Calculated properties

We ran DFT (PBE) on HfTi2VN4 (space group P2/m, monoclinic) and found that its V/N is 10.1 Å³/atom.
When SrPbTi2O6 (space group P4/mmm, tetragonal) is calculated with SCAN, the V/N is 12.1 Å³/atom.
When hcp Cu (+1% axial strain in the [11-20] direction) is calculated with MACE-MPA-0 (machine-learned potential), the V/N is 12.1 Å³/atom. In the lab, unstrained Cu (Fm-3m) shows a volume of 11.58 Å³/atom (diffraction).
When SmVP4 (space group Pbam, orthorhombic) is calculated with DFT (PBE), the V/N is 17.7 Å³/atom.